Computed values

Compound	Symmetry	Case	observed	Theory	Result
tetragonal Al3CoPt2	P4/mmm, #123	-	-	r²SCAN	ρ_calc 11.00 g/cm^3; mean nearest-neighbour distance 2.568 Å; lattice parameter a 2.832 Å; c lattice constant 9.979 Å; ⟨d⟩ from the Pt site to its 14 NNs 2.822 Å
orthorhombic CaCoOS	Cmc21, #36	sheared by +4.5% between the [010] and [100] axes	unstrained CaCoOS (P63mc): ordered moment 2.72 μB (for Co, 8 K, neutron powder diffraction)	PBEsol+U	maximum local spin moment 2.454 μB